First-principles data

Within DFT-HSE06, cubic Tl2CdZnF6 [Fm-3m] is found to have a mean atomic volume of 15.9 Å3/atom.
Within DFT-HSE06, chalcopyrite zinc germanium diarsenide (-1% uniaxial deformation along [100]) is found to have a mean atomic volume of 22.7 Å3/atom. Experimentally, unstrained ZnGeAs2 (I-42d) has a volume of 22.40 Å³/atom (diffraction).
Within optB88-vdW, Ba2IrCu [R3m] (at 2 GPa) is found to have a mean atomic volume of 32.4 Å3/atom.
Within DFT-PBEsol, hexagonal KIrO2 [P63/mmc] (remark: doubtful: two programs disagree under PBEsol) is found to have a mean atomic volume of 12.7 Å3/atom.
cubic Be4IrIn [F-43m] was studied in DFT-PBEsol, where its mean atomic volume equals 10.5 Å3/atom.
tetragonal magnesium selenate [I-4] ((001) plane strained biaxially by -1.5%) was studied in DFT-r2SCAN, where its mean atomic volume equals 18.3 Å3/atom.
Within r2SCAN+rVV10, rhombohedral COTe [R3m] is found to have a mean atomic volume of 26.3 Å3/atom.
tetragonal InZr2Ti [P4/mmm] was studied in DFT-r2SCAN, where its mean atomic volume equals 21.4 Å3/atom.
Within DFT-PBEsol, Na2SrSiO4 [I-42m] is found to have a mean atomic volume of 13.0 Å3/atom.
Within PBE0, monoclinic FePTe [P21/c] is found to have a mean atomic volume of 16.2 Å3/atom.
rhombohedral BeZnSeTe [R3m] was studied in DFT-r2SCAN, where its mean atomic volume equals 22.7 Å3/atom.
orthorhombic Mn5Fe [Cmmm] was studied in SevenNet-0 (machine-learned potential), where its mean atomic volume equals 10.8 Å3/atom.
Within DFT-r2SCAN, Ba2ZrSnO6 [P4/mmm] is found to have a mean atomic volume of 14.5 Å3/atom.
tetragonal ZrCuGe [P4/nmm] was studied in DFT-r2SCAN, where its mean atomic volume equals 16.3 Å3/atom.
monoclinic Sn2SiGe2 [Cm] was studied in PET-OMat-S (machine-learned potential), where its mean atomic volume equals 27.8 Å3/atom.
monoclinic Sr4HfPbO8 [P2/m] was studied in DFT-PBEsol, where its mean atomic volume equals 15.0 Å3/atom.
Within DFT-r2SCAN, monoclinic Au2Mn [C2/m] is found to have a mean atomic volume of 16.7 Å3/atom.
Within DFT-HSE06, orthorhombic SnGe3Si6 [Imm2] is found to have a mean atomic volume of 22.1 Å3/atom.
Within DFT-HSE06, orthorhombic Si2Ge3C [Imm2] is found to have a mean atomic volume of 17.8 Å3/atom.
orthorhombic Pb4GeTe5 [Immm] was studied in DFT-HSE06, where its mean atomic volume equals 33.0 Å3/atom.
orthorhombic MgCd3SeTe3 [Pmm2] was studied in optPBE-vdW, where its mean atomic volume equals 34.2 Å3/atom.
Within r2SCAN+SOC, orthorhombic YRhZn [Cmcm] is found to have a mean atomic volume of 18.8 Å3/atom.
monoclinic CdZnS2 [Cm] was studied in DFT-HSE06, where its mean atomic volume equals 22.6 Å3/atom.
Within DFT (LDA), tetragonal KIn4I5 [I4/m] is found to have a mean atomic volume of 38.4 Å3/atom.
Within DFT-r2SCAN, orthorhombic Re5Ga [Cmmm] is found to have a mean atomic volume of 14.7 Å3/atom.
Within PET-OMat-S+D3(BJ) (machine-learned potential), kesterite copper zinc tin sulphide (-4.5% uniaxial deformation along [001]) is found to have a mean atomic volume of 19.4 Å3/atom. When unstrained Cu2ZnSnS4 (I-4) is measured, the volume is 20.02 Å³/atom (293 K, diffraction).
Within PET-OMAD-S (machine-learned potential), rhombohedral Ga3Al2P3Sb2 [R3m] is found to have a mean atomic volume of 23.4 Å3/atom.
Within PBE0, monoclinic CaPtAs2O8 [C2/m] is found to have a mean atomic volume of 13.1 Å3/atom.
Within DFT-r2SCAN, orthorhombic KHg2AlS4 [I222] (at a pressure of 1.5 GPa) is found to have a mean atomic volume of 24.6 Å3/atom.
Within rev-vdW-DF2, orthorhombic WGeSi [Cmmm] is found to have a mean atomic volume of 14.6 Å3/atom.
Within r2SCAN+D3(BJ), hexagonal Zr3Ti3Ge2As [P-62m] ((0001) plane strained biaxially by +1%) is found to have a mean atomic volume of 17.8 Å3/atom.
Within DFT-HSE06, AgInSiSe4 [I-4] is found to have a mean atomic volume of 26.3 Å3/atom.